First-principles data

crystal & symmetry & case & theory & result & measured \\
\hline
hexagonal WMoS4 & P-6m2 & -1% uniaxial strain along [11-20] & r2SCAN+D3(BJ) & a-axis lattice constant 3.167 Å; unit cell dimension c 12.38 Å; density 6.344 g/cc; average nearest-neighbour interatomic distance 2.397 Å; minimum first-shell coordination distance d_min of S 2.395 Å; maximum first-shell bond length around sulfur 2.408 Å & - \\
rhombohedral InAl7As5Sb3 & R3m & - & r2SCAN & a-axis lattice constant 4.185 Å; unit cell dimension c 82.10 Å; density 4.175 g/cc; average nearest-neighbour interatomic distance 2.506 Å & - \\
tetragonal TaAg2Al3 & P4mm & - & r2SCAN & a-axis lattice constant 2.808 Å; unit cell dimension c 12.57 Å; density 8.004 g/cc; average nearest-neighbour interatomic distance 2.808 Å & - \\
cubic beryllium monoxide & F-43m & at 4 GPa & r2SCAN & a-axis lattice constant 3.779 Å; density 3.078 g/cc; average nearest-neighbour interatomic distance 1.636 Å; minimum first-shell coordination distance d_min of Be 1.636 Å; maximum first-shell bond length around beryllium 1.636 Å; volumetric change -1.736 % & BeO (α, P63mc) at ambient pressure: density = 3.01 g/cm³ \\
cubic HfFe5 & F-43m & at 5 GPa & r2SCAN & a-axis lattice constant 6.776 Å; density 9.774 g/cc; average nearest-neighbour interatomic distance 2.527 Å; minimum first-shell coordination distance d_min of Hf 2.810 Å; maximum first-shell bond length around hafnium 2.934 Å; volumetric change -2.713 % & - \\
monoclinic InSbSeTe2 & C2/m & +3% uniaxial strain along [010] & rVV10 & a-axis lattice constant 19.71 Å; unit-cell parameter b 4.391 Å; unit cell dimension c 7.393 Å; density 5.969 g/cc; average nearest-neighbour interatomic distance 2.901 Å; minimum first-shell coordination distance d_min of Se 2.831 Å & - \\
rhombohedral YTaC2 & R-3m & - & r2SCAN & a-axis lattice constant 3.297 Å; unit cell dimension c 16.77 Å; density 9.275 g/cc; average nearest-neighbour interatomic distance 2.311 Å & - \\
L12-ordered CrPt3 & - & - & r2SCAN & a-axis lattice constant 3.896 Å; density 17.89 g/cc; average nearest-neighbour interatomic distance 2.755 Å; minimum first-shell coordination distance d_min of Pt 2.755 Å; maximum first-shell bond length around platinum 2.755 Å & a = 3.874 Å (quoted Cr-Cr distance along the cube edge) \\
tetragonal ZrCoNiSi2 & I-4m2 & -1% uniaxial strain along [001] & r2SCAN & a-axis lattice constant 3.773 Å; unit cell dimension c 9.494 Å; density 6.512 g/cc; average nearest-neighbour interatomic distance 2.374 Å; minimum first-shell coordination distance d_min of Ni 2.240 Å; maximum first-shell bond length around nickel 2.240 Å & - \\
zinc-blende cadmium(II) selenide & F-43m & - & r2SCAN & a-axis lattice constant 6.138 Å; density 5.497 g/cc; average nearest-neighbour interatomic distance 2.658 Å; mean Se–neighbor distance (4 nearest neighbors) 2.658 Å & a = 6.05 Å (β (cubic)), density = 5.66 g/cm³ (zinc blende) \\
rhombohedral Pb3Sn2S3Se2 & R3m & at 2 GPa & PBEsol & a-axis lattice constant 4.139 Å; unit cell dimension c 50.71 Å; density 7.369 g/cc; average nearest-neighbour interatomic distance 2.896 Å & - \\
trigonal Zn4S3Se & P3m1 & - & r2SCAN & a-axis lattice constant 3.857 Å; unit cell dimension c 12.63 Å; density 4.455 g/cc; average nearest-neighbour interatomic distance 2.347 Å & - \\
monoclinic Y3Zn2CdIn6 & C2/m & +1% uniaxial strain along [010] & r2SCAN & a-axis lattice constant 11.03 Å; unit-cell parameter b 6.456 Å; unit cell dimension c 7.767 Å; density 7.202 g/cc; average nearest-neighbour interatomic distance 3.149 Å; minimum first-shell coordination distance d_min of Y 3.146 Å & - \\
tetragonal Mg2ScPd3 & P4/mmm & - & r2SCAN & a-axis lattice constant 3.241 Å; unit cell dimension c 9.423 Å; density 6.926 g/cc; average nearest-neighbour interatomic distance 2.771 Å & - \\
cubic V2CrFe & Fm-3m & - & r2SCAN & a-axis lattice constant 5.730 Å; density 7.406 g/cc; average nearest-neighbour interatomic distance 2.481 Å & - \\
CdSiN2 & I-42d & at 6 GPa & r2SCAN & a-axis lattice constant 4.775 Å; unit cell dimension c 8.053 Å; density 6.096 g/cc; average nearest-neighbour interatomic distance 1.865 Å; minimum first-shell coordination distance d_min of N 1.733 Å; maximum first-shell bond length around nitrogen 1.733 Å & - \\
Ag2B2TeS2Se & C2 & - & r2SCAN & a-axis lattice constant 10.30 Å; unit-cell parameter b 5.469 Å; unit cell dimension c 6.141 Å; density 5.692 g/cc; average nearest-neighbour interatomic distance 2.151 Å; lattice angle β of the conventional cell 121.0 deg & - \\
rhombohedral PdAlO2 & R-3m & - & r2SCAN & a-axis lattice constant 2.830 Å; unit cell dimension c 17.92 Å; density 6.628 g/cc; average nearest-neighbour interatomic distance 1.928 Å; mean Al–neighbor distance (6 nearest neighbors) 1.895 Å & - \\
tetragonal MoAgZn2 & P4/mmm & - & r2SCAN & a-axis lattice constant 2.700 Å; unit cell dimension c 8.210 Å; density 9.284 g/cc; average nearest-neighbour interatomic distance 2.700 Å & - \\
orthorhombic Rb2PtS2 & Immm & - & r2SCAN & a-axis lattice constant 3.649 Å; unit-cell parameter b 7.331 Å; unit cell dimension c 9.878 Å; density 5.406 g/cc; average nearest-neighbour interatomic distance 2.783 Å & a = 3.64, b = 7.33, c = 9.87 Å (diffraction, on the paper's own axes) \\
orthorhombic GaAlPSb & Pmm2 & - & r2SCAN & a-axis lattice constant 4.102 Å; unit-cell parameter b 4.104 Å; unit cell dimension c 5.820 Å; density 4.227 g/cc; average nearest-neighbour interatomic distance 2.468 Å; minimum first-shell coordination distance d_min of Al 2.418 Å & - \\
trigonal ScInGaN3 & P3m1 & at 3 GPa & r2SCAN & a-axis lattice constant 3.163 Å; unit cell dimension c 7.643 Å; density 6.809 g/cc; average nearest-neighbour interatomic distance 2.205 Å; minimum first-shell coordination distance d_min of Ga 2.163 Å; maximum first-shell bond length around gallium 2.170 Å & - \\
tetragonal WV2Cr & P4mm & - & r2SCAN & a-axis lattice constant 2.986 Å; unit cell dimension c 6.002 Å; density 10.48 g/cc; average nearest-neighbour interatomic distance 2.569 Å; mean V–neighbor distance (8 nearest neighbors) 2.592 Å & - \\
Ta2ZrCN2 & Pm & - & r2SCAN & a-axis lattice constant 5.235 Å; unit-cell parameter b 2.988 Å; unit cell dimension c 5.383 Å; density 11.09 g/cc; average nearest-neighbour interatomic distance 2.114 Å; mean Zr–neighbor distance (6 nearest neighbors) 2.277 Å & - \\